Within MS-B86bl, Ag3AsS4 in Pmn21 (+6.75% shear strain between [100] and [010]) is found to have a calculated direct band gap of 0.811 eV. Within PBEsol+D3, monoclinic Hg2Tl4SeS in P2/m (remark: doubtful: it includes the strain energy of another functional's geometry) is found to have a formation energy from the elements of -0.20 eV atom⁻¹. rhombohedral Pb2AuO2I in R-3m was studied in LDA, where its cell volume per atom equals 23.7 Å3/atom. L10 NiFe was studied in PBEsol+SOC, where its density of electronic states g(E) within roughly 0.2 eV on either side of the Fermi level equals 0.638 states/eV per atom, its largest on-site spin moment equals 2.532 μB and its magnitude of the largest atomic orbital magnetic moment equals 0.046 μB. Measurements on NiFe (alloy, Fm-3m) find an ordered moment of 2.6 μB (for Fe, neutron diffuse scattering). Ti6NbAl5 in P2/m (at 12 GPa) was studied in PBEsol, where its cell volume per atom equals 14.8 Å3/atom. Within LMBJ, hexagonal Na2SeS in P63mc (+1.6% (10-10) biaxial strain, out-of-plane dimension fixed) is found to have an electron effective mass m* of 0.62 m0. orthorhombic CuC2N3 in Cmcm (+1% axial strain in the [001] direction) was studied in HSE06+D3, where its cell volume per atom equals 14.8 Å3/atom. Within PBEsol, cubic CaPbGe2O6 in Fm-3m is found to have a bulk modulus B0 of 186 GPa. trigonal Co5Pd4Ni in P3m1 (+2% axial strain in the [1-100] direction) was studied in PBEsol, where its mean transverse normal strain equals -0.582 %. KTaO2 in P63/mmc was studied in PBEsol, where its elastic tensor component C33 equals 298.9 GPa, its elastic tensor component C44 equals 76.63 GPa, its Poisson's ratio (Voigt–Reuss–Hill average) equals 0.236, its longitudinal sound velocity vl (polycrystalline) equals 5.932 km/s, its transverse elastic wave velocity in the polycrystal equals 3.486 km/s and its Debye temperature ΘD from the average sound velocity equals 496.9 K. Within HSE06+D3, Sr2CaBr6 in C2/m (+1.5% uniaxial strain along [001]) is found to have a largest Ca–ligand distance in the first coordination shell of 2.942 Å and a mean transverse normal strain of -0.301 %. Within SCAN+rVV10, hexagonal TiW2AlC2 in P63/mmc ((0001)-plane biaxial strain: +1.5%) is found to have a density of electronic states g(E) within roughly 0.4 eV on either side of the Fermi level of 0.418 states/eV per atom. Within HSE06, AuZn5 in P-62m is found to have a density of electronic states g(E) within roughly 0.2 eV on either side of the Fermi level of 0.131 states/eV per atom. Within PET-OMat-S (machine-learned potential), gamma′-TaCo3 (under +1.5% shear between [001] and [110]) is found to have an E_strain of 1.409 meV atom⁻¹ and a shear stress of 2.488 GPa. Within PET-OMat-S (machine-learned potential), tetragonal MoNiCuAl in P4mm ((100)-plane biaxial strain: -1%) is found to have an E_strain of 1.603 meV atom⁻¹ and a mean in-plane normal stress in the tension-positive convention of -2.008 GPa. trigonal Rb2CuNiCl6 in P-3m1 ((0001)-plane biaxial strain: +2%) was studied in HSE12s, where its magnetization M equals 0.30 μ_B/atom. orthorhombic Zn3N2 in Fmmm was studied in r2SCAN+D4, where its density of electronic states g(E) within roughly 0.2 eV on either side of the Fermi level equals 0.061 states/eV per atom. monoclinic C2H6Cd in P21/c was studied in optB88-vdW (remark: doubtful: it includes the strain energy of another functional's geometry), where its formation energy from the elements equals -0.02 eV atom⁻¹. MgYCu2 in Fm-3m was studied in LDA, where its formation energy from the elements equals -0.20 eV atom⁻¹. Within PET-MAD-S 1.6 (machine-learned potential), TaMoW2 in Fm-3m is found to have a frequency of the lowest Γ-point optical mode (negative values denote imaginary frequencies) of 154.1 cm⁻¹. thiogallate-type CdAl2Se4 ((001)-plane biaxial strain: +0.8%) was studied in r2SCAN, where its a-axis length equals 5.867 Å, its c-axis lattice parameter equals 10.66 Å, its mass density equals 4.365 g/cm3, its mean distance to the closest neighbouring atom equals 2.437 Å, its d_min(Al–first shell) equals 2.398 Å and its largest Al–ligand distance in the first coordination shell equals 2.402 Å. Experiment gives unstrained CdAl2Se4 (defect chalcopyrite, I-4) a density of 4.5 g/cm³ (298 K). Experiment gives unstrained CdAl2Se4 (tetragonal, chalcopyrite type, I-4) a = 5.75 Å. Within r2SCAN, triclinic Ca2CrAs3 in P-1 is found to have a calculated Eg of 0.00 eV. Within LAK, scotlandite (PbSO3) (under +1.2% shear between [010] and [100]) is found to have a hole effective mass (harmonic mean over directions) of 3.045 m0, an E_strain of 0.193 meV atom⁻¹ and a shear stress of 0.353 GPa. Within PBEsol, rhombohedral CuInSn2O6 in R3 (-1.5% axial strain in the [0001] direction) is found to have a calculated Eg of 0.00 eV.